- MgCd2Zn3O6 (P3m1), neutral Zn vacancy (site 1 of 3), 36-atom cell, from the pure elements: GGA-PBEsol (remark: doubtful: it includes the strain energy of another functional's geometry) formation energy 6.24 eV
- chalcopyrite silver aluminum diselenide (I-42d): GGA-PBEsol volume 24.1 Å³ per atom [experimental value: volume = 23.83 Å³/atom (diffraction)]